Simulation summary

Compound & Space group & Case & experiment & Method & Remark & Result \\
\hline
Hg$_2$CuBS$_4$ & I-4, no. 82 & - & - & r2SCAN & - & lattice constant a 5.496 angstrom; c-axis length 10.18 angstrom \\
ordered Sr$_{0.75}$Ca$_{0.25}$Se & Pm-3m, no. 221 & Ba$_{Sr}$, on 1 of 12 sublattice sites & - & PBEsol & - & lattice constant a 6.159 angstrom; mean dopant–neighbour distance over the 6 closest atoms 3.148 angstrom; relative change in volume per atom 1.345 % \\
RhTe$_6$I$_3$ & R-3c, no. 167 & - & - & r2SCAN+rVV10 & - & lattice constant a 15.48 angstrom; c-axis length 9.999 angstrom \\
Al$_2$Ga$_3$N$_2$P$_3$ & Cm, no. 8 & As$_{N}$ (next to 2 Al and 2 Ga), on 1 of 6 sublattice sites & - & r2SCAN & - & lattice constant a 12.08 angstrom; b 3.634 angstrom; c-axis length 8.866 angstrom; mean dopant–neighbour distance over the 4 closest atoms 2.401 angstrom; relative change in volume per atom 5.015 % \\
indium antimonide-IV & Cmcm, no. 63 & Zr$_{In}$ (site 2 of 2), on 1 of 12 sublattice sites & - & PBEsol & - & lattice constant a 6.019 angstrom; b 6.115 angstrom; c-axis length 17.47 angstrom; mean dopant–neighbour distance over the 8 closest atoms 3.088 angstrom; relative change in volume per atom -1.888 % \\
copper zinc silicon selenide & Pmn2$_1$, no. 31 & Bi$_{Si}$, on 1 of 4 sublattice sites & - & r2SCAN & - & lattice constant a 7.844 angstrom; b 6.849 angstrom; c-axis length 6.529 angstrom; mean dopant–neighbour distance over the 4 closest atoms 2.739 angstrom; relative change in volume per atom 3.765 % \\
Al$_3$NiRh$_2$TiHf$_2$ & Amm2, no. 38 & Pb$_{Al}$ (10-fold site), on 1 of 9 sublattice sites & - & r2SCAN & - & lattice constant a 3.221 angstrom; b 12.45 angstrom; c-axis length 7.217 angstrom; mean dopant–neighbour distance over the 2 closest atoms 2.590 angstrom; relative change in volume per atom 1.901 % \\
GaAg$_5$Ba$_6$ & C2/m, no. 12 & - & - & r2SCAN & - & lattice constant a 10.03 angstrom; b 17.29 angstrom; c-axis length 5.756 angstrom \\
β-gallium(II) sulfide & P6$_3$/mmc, no. 194 & Re$_{Ga}$, on 1 of 16 sublattice sites & - & r2SCAN+D3(BJ) & - & lattice constant a 3.586 angstrom; c-axis length 15.40 angstrom; mean dopant–neighbour distance over the 4 closest atoms 2.311 angstrom; relative change in volume per atom -0.338 % \\
Rh$_5$IrW$_2$ & Amm2, no. 38 & - & - & r2SCAN & - & lattice constant a 4.353 angstrom; b 5.465 angstrom; c-axis length 9.488 angstrom; D$_{calc}$ 15.81 g/cm^3; average nearest-neighbor distance ⟨d$_{NN}$⟩ 2.684 angstrom; mean bond length at the W site for 12-fold coordination 2.712 angstrom \\
osmium tetrachloride & Cmmm, no. 65 & - & a = 7.929, b = 8.326, c = 3.56 Å (experimental cell quoted from Inorg. Chem. 16, on the paper's own axes) & r2SCAN+D3(BJ) & - & lattice constant a 7.961 angstrom; b 8.300 angstrom; c-axis length 3.586 angstrom \\
Al$_2$Ga$_4$P$_5$As & P3m1, no. 156 & Zn$_{Al}$ (next to 3 As and 1 P), on 1 of 6 sublattice sites & - & r2SCAN & - & lattice constant a 3.857 angstrom; c-axis length 19.23 angstrom; mean dopant–neighbour distance over the 4 closest atoms 2.395 angstrom; relative change in volume per atom -0.338 % \\
Pt4Cu2Al9 & P-1 & - & - & r2SCAN & - & lattice constant a 4.204 angstrom; b 6.639 angstrom; c-axis length 8.815 angstrom \\
AlGaInSb$_3$ & P3m1, no. 156 & Si$_{Al}$ (site 2 of 2), Si doping level: 25% & - & r2SCAN & - & lattice constant a 4.472 angstrom; c-axis length 21.52 angstrom; mean dopant–neighbour distance over the 4 closest atoms 2.634 angstrom; relative change in volume per atom -0.141 % \\
2H-CuGaO2 & P63/mmc & Sn substituting for Ga, 1 in 8 & - & PBEsol & - & lattice constant a 3.020 angstrom; c-axis length 11.53 angstrom; mean dopant–neighbour distance over the 6 closest atoms 2.098 angstrom; relative change in volume per atom 4.080 % \\
Al$_2$NbTi$_5$C$_4$ & P-3m1, no. 164 & Pb$_{Al}$, Pb doping level: 16.7% & - & r2SCAN & - & lattice constant a 3.101 angstrom; c-axis length 18.73 angstrom; mean dopant–neighbour distance over the 12 closest atoms 3.023 angstrom; relative change in volume per atom 1.107 % \\
SrHgO2 & R-3m & - & - & HSE06 & - & lattice constant a 3.860 angstrom; c-axis length 19.15 angstrom; D$_{calc}$ 6.457 g/cm^3; average nearest-neighbor distance ⟨d$_{NN}$⟩ 2.115 angstrom; mean bond length at the Hg site for 2-fold coordination 1.974 angstrom \\
titanium dioxide & - & thin (001)-oriented layer, ≈7-Å-thick layer & - & PBEsol & - & lattice constant a 6.497 angstrom; b 6.497 angstrom; average nearest-neighbor distance ⟨d$_{NN}$⟩ 1.866 angstrom; out-of-plane distance between the outermost atoms 5.904 angstrom \\
AlCoMn$_2$ & F-43m, no. 216 & Au$_{Al}$, Au doping level: 25% & - & r2SCAN & doubtful: the run may have ended in a false, metastable or unconverged electronic or spin state & lattice constant a 5.937 angstrom; mean dopant–neighbour distance over the 8 closest atoms 2.644 angstrom; relative change in volume per atom 1.538 % \\
Mo$_5$Ta & P-3m1, no. 164 & - & - & r2SCAN & - & lattice constant a 4.493 angstrom; c-axis length 5.481 angstrom; D$_{calc}$ 11.45 g/cm^3; average nearest-neighbor distance ⟨d$_{NN}$⟩ 2.733 angstrom; minimum nearest-neighbour distance 2.730 angstrom \\
rock-salt InP & Fm-3m & W substituting for In, 1 in 16 & - & r2SCAN & - & lattice constant a 5.490 angstrom; mean dopant–neighbour distance over the 6 closest atoms 2.517 angstrom; relative change in volume per atom -0.145 % \\
ordered GaAs$_{0.375}$Sb$_{0.625}$ & P1, no. 1 & - & - & r2SCAN & - & lattice constant a 4.219 angstrom; b 7.306 angstrom; c-axis length 13.98 angstrom \\
SnAg$_2$Te$_3$ & Cc, no. 9 & As$_{Te}$ (site 3 of 3), on 1 of 18 sublattice sites & - & r2SCAN & - & lattice constant a 7.818 angstrom; b 13.69 angstrom; c-axis length 7.835 angstrom; mean dopant–neighbour distance over the 4 closest atoms 2.543 angstrom; relative change in volume per atom -1.665 % \\
Ba2RhPdGa & P4/nmm & - & - & r2SCAN & - & lattice constant a 4.493 angstrom; c-axis length 14.86 angstrom; D$_{calc}$ 6.130 g/cm^3; average nearest-neighbor distance ⟨d$_{NN}$⟩ 2.913 angstrom; minimum nearest-neighbour distance 2.497 angstrom \\
In6AlP2As5 & Cm & - & - & r2SCAN & - & lattice constant a 7.334 angstrom; b 4.234 angstrom; c-axis length 24.34 angstrom \\
BiZnTi$_6$ & Pm-3, no. 200 & Mg$_{Bi}$, on 1 of 4 sublattice sites & - & r2SCAN & - & lattice constant a 5.163 angstrom; mean dopant–neighbour distance over the 12 closest atoms 2.881 angstrom; relative change in volume per atom -0.654 % \\
GaCu$_2$Hf$_2$ & P4/mbm, no. 127 & Sn$_{Ga}$, on 1 of 6 sublattice sites & - & r2SCAN & - & lattice constant a 6.558 angstrom; c-axis length 3.857 angstrom; mean dopant–neighbour distance over the 4 closest atoms 2.634 angstrom; relative change in volume per atom 1.172 % \\
GaSc$_6$N$_7$ & I4/mmm, no. 139 & C$_{N}$ (site 1 of 4), C doping level: 7.14% & - & r2SCAN & - & lattice constant a 3.175 angstrom; c-axis length 31.21 angstrom; mean dopant–neighbour distance over the 6 closest atoms 2.233 angstrom; relative change in volume per atom 0.861 % \\
VCoSi & R-3m & - & - & r2SCAN & - & lattice constant a 3.747 angstrom; c-axis length 19.69 angstrom \\
DyAgCu₄ & No. 216 & In replacing Ag (In_Ag), 1-in-4 replacement & - & PBEsol & - & lattice constant a 7.057 angstrom; mean dopant–neighbour distance over the 16 closest atoms 2.972 angstrom; relative change in volume per atom 1.171 % \\
Sc5SeS4 & R-3m & Cl substituting for Se, 1 in 4 & - & r2SCAN & - & lattice constant a 3.709 angstrom; c-axis length 45.85 angstrom; mean dopant–neighbour distance over the 6 closest atoms 2.902 angstrom; relative change in volume per atom 0.107 % \\
PtSe & P4$_2$/m, no. 84 & - & - & r2SCAN & - & lattice constant a 6.763 angstrom; c-axis length 6.949 angstrom \\